Cu₃AsSe₄ (P4̄3m), uniaxial [001] strain of -3%, laterally clamped by DFT-r2SCAN => D(E) averaged from about 0.2 eV below to about 0.2 eV above EF 0.336 states/eV per atom, energy difference ΔE with respect to the unstrained lattice 5.859 meV atom⁻¹, tension-positive uniaxial stress -2.776 GPa
HgZnSTe (R3m) by DFT-HSE06 => theoretical Eg 0.58 eV
LuPo (lutetium polonide) (P6₃/mmc) by HISS (remark: doubtful) => average Fermi velocity 5.223 10⁵ m/s
ScGeBiTe4, sheet, +1.5% biaxial strain in its plane by evGW0@r2SCAN (remark: doubtful: the step to a band edge, which was taken from another method's bands, may not hold here) => theoretical direct gap Eg,dir 1.435 eV
YCo₂Ge₂ (I4/mmm) by DFT-PBEsol (remark: without LO-TO splitting) => highest Γ-point phonon frequency 310 cm-1
Ta3Zr3VBi2 (P-62m) by DFT-r2SCAN => volume 20.8 Å^3/atom
Li₂CuAsS₄ (Pc) by DFT-r2SCAN (remark: doubtful) => directional harmonic mean hole mass ⟨1/mh*⟩⁻¹ 1.050 m₀
Sc₄PdNi₃ (R3̄m) by DFT-r2SCAN => volume 16.2 Å^3/atom
Al₂BAs₃ (Imm2), +2.25% shear, axes [001] and [100] by DFT-PBEsol => average nearest-neighbor distance ⟨dNN⟩ 2.209 Å, minimum first-shell distance around As 2.082 Å, maximum first-shell As–neighbour separation r_max 2.464 Å
B₄N₂PSb (Cm), -2% biaxial strain parallel to (100) by DFT-HSE06 => theoretical Eg 0.00 eV
MnPtCu₂ (P4/mmm) by DFT-HSE06 (remark: doubtful: it includes the strain energy of another functional's geometry) => ΔEf -0.37 eV atom⁻¹
AlB2-type tantalum diboride, uniaxial strain ε = -0.5% along [0001] by DFT-r2SCAN => volume 9.1 Å^3/atom [measured: unstrained TaB2 (P6/mmm): volume = 8.90 Å³/atom (diffraction)]
Cr₂InC (R3m) by DFT-PBEsol => D(E) averaged from about 0.2 eV below to about 0.2 eV above EF 0.939 states/eV per atom, average Fermi velocity 2.359 10⁵ m/s, GH 106.0 GPa, VRH-averaged elastic modulus E 265.9 GPa, single-crystal elastic constant C11 333.7 GPa, single-crystal elastic constant C12 107.7 GPa
Gd₃Si₂ (P4/mbm) by DFT-HSE06 => theoretical Eg 0.00 eV
HfNb₂WO₁₀ (P4), pressurized to 10 GPa by AM05 => theoretical direct gap Eg,dir 1.875 eV
Tl2ZnF4 (I4/mmm), -2% biaxial strain in the (001) plane by DFT (LDA) => theoretical direct gap Eg,dir 3.450 eV